DFT results

When manganese(II) selenide (P-3m1) (-2% (0001) biaxial strain) is calculated with HSE06, the magnetization M is 0.0 Bohr magnetons per atom. When MnCr<sub>2</sub>O<sub>8</sub> (manganese chromium oxide) (P-3) (parallel spin configuration) is calculated with LDA, the magnetization M is 0.3 Bohr magnetons per atom. When UAs2 (P4/nmm) is calculated with PBEsol, the magnetization M is 0.4 Bohr magnetons per atom. When LiMgFeO3 (Imm2) is calculated with r²SCAN, the magnetization M is 0.0 Bohr magnetons per atom. We ran optB88-vdW on Mn<sub>2</sub>CrGeS<sub>6</sub> (R3) (uniaxial [0001] strain of +4.5%) and found that its magnetization M is 0.6 Bohr magnetons per atom. When MnIr<sub>2</sub>In<sub>4</sub> intermetallic (R-3m) is calculated with BEEF-vdW (remark: not the ground state), the magnetization M is 0.5 Bohr magnetons per atom. We ran LDA on Co<sub>2</sub>AsO<sub>6</sub> (P-31m) and found that its magnetization M is 0.1 Bohr magnetons per atom. When Co4Cu3 (I4/mmm) is calculated with PBEsol, the magnetization M is 0.8 Bohr magnetons per atom. We ran r²SCAN on MnAu3Mg (P21/m) (on the lattice of MnAu3Al) and found that its magnetization M is 0.8 Bohr magnetons per atom. We ran PBEsol on NbWCo<sub>9</sub>Cu intermetallic (R3m) and found that its magnetization M is 0.7 Bohr magnetons per atom. We ran LDA on Co<sub>5</sub>Pd<sub>4</sub>Ni intermetallic (P3m1) and found that its magnetization M is 1.1 Bohr magnetons per atom. When TaNb<sub>2</sub>Cr<sub>2</sub>N<sub>5</sub> (tantalum niobium chromium nitride) (Imm2) (at 5 GPa) is calculated with HSE06, the magnetization M is 0.5 Bohr magnetons per atom. When In2CuMnS4 (Pmm2) is calculated with LDA, the magnetization M is 0.5 Bohr magnetons per atom. We ran r²SCAN on Ca2CrO4 (I4/mmm) (spins alternating (101) planes) and found that its magnetization M is 0.0 Bohr magnetons per atom. When Fe4CoNi2 (Fmm2) (+2% biaxial strain in the (001) plane) is calculated with HSE06, the magnetization M is 2.1 Bohr magnetons per atom. We ran AM05 on HfCr<sub>2</sub>AlC<sub>2</sub> (hafnium chromium aluminum carbide) (P6<sub>3</sub>/mmc) and found that its magnetization M is 0.5 Bohr magnetons per atom. We ran r²SCAN on MnFe<sub>9</sub>CoPt intermetallic (P4mm) and found that its magnetization M is 2.5 Bohr magnetons per atom. We ran HSE06 on CoRuCu<sub>16</sub> intermetallic (C2/m) and found that its magnetization M is 0.2 Bohr magnetons per atom. We ran SOGGA on V<sub>5</sub>P<sub>6</sub> (vanadium phosphide) (Cmmm) and found that its magnetization M is 0.1 Bohr magnetons per atom. We ran r²SCAN on MnCoZn4 (Immm) (on the lattice of MnRuZn4) and found that its magnetization M is 0.9 Bohr magnetons per atom. We ran LAK on SrCrF<sub>4</sub> (strontium chromium fluoride) (I4/mcm) (ferromagnetic configuration) and found that its magnetization M is 0.7 Bohr magnetons per atom. We ran MS1 on CrTi<sub>2</sub>HfC<sub>2</sub>N<sub>2</sub> (Cm) (Cm ordered phase, 42% dissimilar pairs) and found that its magnetization M is 0.3 Bohr magnetons per atom. When Mn2PtIn (F-43m) (on the lattice of Mn2CoIn) is calculated with SOGGA, the magnetization M is 0.2 Bohr magnetons per atom. Experiment gives unstrained Mn2PtIn (inverse tetragonal Heusler, I-4m2) a saturation moment per atom of 0.4 μB (1.8 K, magnetometry). When NdScOS<sub>2</sub> (P4/nmm) is calculated with PBEsol+SOC, the magnetization M is 0.6 Bohr magnetons per atom.